Nd₂CuO₄ (space group I4/mmm) | HSEsol | largest spin moment on one atom 2.786 μB; vs lab value: ordered moment = 1.3 μB (for Nd, roughly, at 0.4 K, by neutron scattering, on a single crystal)